Simulation summary

[PBEsol] rhombohedral ordered In0.25Ga0.75P0.5Sb0.5 (space group R3m), on the lattice of InGa3As2Sb2 (remark: without LO-TO splitting): highest zone-center phonon frequency = 330 cm-1
[PBEsol] tetragonal NbSbP2O10 (space group P4mm), -0.8% biaxial strain in the (001) plane: calculated smallest direct gap = 1.616 eV
[r2SCAN+SOC] YPt2Zn3 (space group Imm2): formation energy = -0.7 eV/atom
[PET-OMat-S (machine-learned potential)] trigonal Co2Zn2Ge (space group P-3m1): formation energy = -0.1 eV/atom
[r2SCAN] triclinic ordered Ba1.5Sr0.5HfSe2S2 (space group P1): volume = 32 Å³/atom
[r2SCAN] tetragonal TiNbCoSi2 (space group I-4m2), at 2.5 GPa: lattice constant a = 3.701 Å, lattice constant c = 10.96 Å, density = 5.662 g/cm³, mean distance to the nearest neighbour = 2.450 Å, shortest distance from Nb to its first shell of neighbours = 2.458 Å, longest distance from Nb to its first shell of neighbours = 2.617 Å
[AM05] Pb2CdSnSe4 (space group R3m), +1.6% uniaxial strain along [0001]: volume = 27 Å³/atom
[MS-B86bl] tetragonal CuMnAs (space group P4/nmm), -2% biaxial strain in the (001) plane (remark: not the ground state): net magnetic moment = 1.1 μB/atom
[PBEsol] GdScO2 (space group R-3m): density = 5.730 g/cm³, mean distance to the nearest neighbour = 2.072 Å, lattice constant a = 3.598 Å, lattice constant c = 18.16 Å, mean distance from the Gd site to its 6 nearest neighbours = 2.322 Å
[SCAN+rVV10] MgCu2SiS4 (space group Pmn21), -3.6% biaxial strain in the (010) plane, other dimensions held: energy relative to the unstrained cell = 34.26 meV/atom, mean in-plane stress, positive in tension = -8.134 GPa
[PET-OMAD-S+D3(BJ) (machine-learned potential)] 3R-tungsten disulfide (space group R3m), +3% shear strain between [1-100] and [11-20]: lowest optical phonon at the zone centre (negative if imaginary) = 288.4 cm⁻¹, mean lattice thermal conductivity at 300 K = 119.7 W/(m K), lattice thermal conductivity across the c axis at 300 K = 176.2 W/(m K), lattice thermal conductivity along the c axis at 300 K = 6.466 W/(m K), mean lattice thermal conductivity at 300 K with a single isotope of each element = 153.0 W/(m K); vs experimental value: unstrained WS2 (P63/mmc): thermal conductivity = 53 W/(m K) (bilayer), thermal conductivity = 124 W/(m K) (in the basal plane, 295 K), thermal conductivity = 2.9 W/(m K) (along c, 295 K, frequency-domain thermoreflectance)
[LDA] tetragonal SrMgHgN2 (space group I4mm): volume = 16 Å³/atom
[HISS] rhombohedral NiAuCu2 (space group R3m): density of states within about 0.2 eV of the Fermi level = 0.275 states/eV per atom, spin polarisation near the Fermi level = -21.96 %, largest spin moment on one atom = 1.264 μB
[PBEsol on HSE06 bands + spin-orbit coupling] tetragonal BeTe (beryllium telluride) (space group P42/mnm) (remark: doubtful): electron mobility at 300 K (mean over directions) = 476.9 cm²/(V s), electron mobility at 300 K (in the basal plane) = 504.2 cm²/(V s), electron mobility at 300 K (along c) = 422.2 cm²/(V s), hole mobility at 300 K (mean over directions) = 450.2 cm²/(V s), hole mobility at 300 K (in the basal plane) = 539.6 cm²/(V s), hole mobility at 300 K (along c) = 271.3 cm²/(V s); vs experimental value: BeTe (zincblende, F-43m): hole mobility = 20 cm²/(V s) (298 K)
[PBEsol+DMFT] V2CSe2 (space group R-3m), on the lattice of Nb2CSe2: calculated band gap = 0.0 eV
[DD-r2SCANH] α-ZnP2 (space group P43212), +3% shear strain between [001] and [100]: calculated band gap = 2.2 eV; vs experimental value: unstrained ZnP2 (P41212): band gap = 2.21 eV (optical spectra)